Crystal	Symmetry	Case	Method	Remark	Highest Γ-point phonon frequency [cm^-1]	experimental value
barium scandium tantalum oxide (Ba2ScTaO6)	Pmm2	-	MACE-MPA-0 (machine-learned potential)	without LO-TO splitting	734	-
InBNP	R3m	-	DFT (PBE)	without LO-TO splitting	933	-
Ti-W compound TiW	Cmmm	under uniaxial strain of +3.6% in the [001] direction	DFT-LDA	without LO-TO splitting	236	-
CuAu-ordered AlGaN2	P-4m2	-2% biaxial strain in the (001) plane	PET-MAD-S 1.6+D3(BJ) (machine-learned potential)	without LO-TO splitting	731	-
zinc-blende SiGe	F-43m	+1.2% biaxial strain in the (110) plane	PET-MAD-S 1.6 (machine-learned potential)	without LO-TO splitting	407	Si0.5Ge0.5 (diamond-type random alloy, Fd-3m): highest zone-centre phonon 490 cm⁻¹ (film, 300 K, Raman scattering)
SnPtSe4	-	sheet, +1.2% uniaxial strain in its plane, at right angles to a shortest lattice vector	PET-OMAD-S+D3(BJ) (machine-learned potential)	without LO-TO splitting	234	-
tungsten molybdenum iridium oxide (WMoIrO9)	P4mm	-	PET-OMAD-S (machine-learned potential)	without LO-TO splitting	891	-
zincblende GaN	F-43m	-	MACE-MPA-0 (machine-learned potential)	without LO-TO splitting	498	highest zone-centre phonon 552 cm⁻¹
hexagonal La2O3	P-3m1	-	WC	without LO-TO splitting	441	highest zone-centre phonon 408 cm⁻¹ (single crystal, Raman spectroscopy)
OsRuAs4	P2/m	+1.5% uniaxial strain along [001]	DFT (PBE)	without LO-TO splitting	296	-
wurtzite AlN	P63mc	(0001) in-plane biaxial strain of -1.5%	DFT (PBEsol)	without LO-TO splitting	727	AlN (F-43m): highest zone-centre phonon 646 cm⁻¹ (film, infrared spectroscopic ellipsometry)
zirconium oxide (ZrO2)	P42/nmc	-	DFT (PBE)	without LO-TO splitting	619	highest zone-centre phonon 648 cm⁻¹ (tetragonal, powder, Raman spectroscopy)
potassium platinum carbide (K2PtC2)	P-3m1	-	r2SCAN meta-GGA	without LO-TO splitting	1831	highest zone-centre phonon 1840 cm⁻¹ (powder, Raman)
Zn4Hg2SeSTe4	C2	-	Stillinger-Weber (force field)	without LO-TO splitting	396	-
cerium boride (CeB6)	Pm-3m	-	DFT (PBEsol)	without LO-TO splitting	1336	highest zone-centre phonon 1271 cm⁻¹ (single crystal, 300 K, Raman scattering)
GdPd2P2	I4/mmm	-	DFT (PBE)	without LO-TO splitting	435	-
PNbS4	I-4	+2% biaxial strain in the (001) plane, other dimensions held	DFT (PBEsol)	without LO-TO splitting	428	-
cubic BaZrO3	Pm-3m	at 4 GPa	DFT (PBE)	without LO-TO splitting	481	BaZrO3 (cubic perovskite, Pm-3m) at ambient pressure: highest zone-centre phonon 516 cm⁻¹ (single crystal, infrared reflectivity with Kramers-Kronig analysis)
HfZrSe4	C2/m	+1% biaxial strain in the (100) plane	PBE+D3(BJ)	without LO-TO splitting	232	-
Sn4C3Ge	Amm2	-	rev-vdW-DF2	without LO-TO splitting	524	-
VN	Fm-3m	at 9 GPa	PET-OMat-S (machine-learned potential)	without LO-TO splitting	384	-
chalcopyrite InLiTe2	-	-	DFT-LDA	without LO-TO splitting	356	-
Mg4SnN4	P-43m	-	PET-OMAD-S (machine-learned potential)	without LO-TO splitting	610	-
CuGeAs	F-43m	-	DFT-LDA	without LO-TO splitting	157	-